Calculated properties

ordered W0.5Mo0.5STe, nanosheet, +1% biaxial strain in its plane by Stillinger-Weber (force field) -> strain energy 2.243 meV/atom, mean normal membrane stress (tension positive) 1.074 N/m
bcc lanthanum by r2SCAN+rVV10 -> volume 37.5 Å³/atom; vs observed: La (Fm-3m): volume = 37.03 Å³/atom (diffraction)
D019 Ti3Ga (P63/mmc) by LAK (remark: doubtful: it includes the strain energy of another functional's geometry) -> formation energy -0.29 eV atom⁻¹
SnSi5C6 (Cm, no. 8) by GGA-PBEsol -> volume 11.2 Å³/atom
Li3V3NbO8 (C2/m, no. 12) by GGA-PBEsol -> minimum distance from O to its nearest neighbors 2.012 angstrom, distance from O to its farthest first-shell neighbor 2.131 angstrom
SiSn (R3m), -1.5% uniaxial strain along [11-20] by GGA-PBE -> c lattice constant 53.02 angstrom, mass per unit volume 4.402 g/cm3, average nearest-neighbour interatomic distance 2.553 angstrom, minimum distance from Sn to its nearest neighbors 2.602 angstrom, distance from Sn to its farthest first-shell neighbor 2.877 angstrom, average lateral strain 0.397 %
Sn5CdO6 (Pm) by MACE-MPA-0 (machine-learned potential) (remark: doubtful: it includes the strain energy of another functional's geometry) -> formation energy -1.31 eV atom⁻¹
K3ZnH5 (I4/mcm, no. 140), -1.5% biaxial strain in the (001) plane by GGA-PBEsol -> strain energy 1.502 meV/atom, average in-plane stress (tensile positive) -0.526 GPa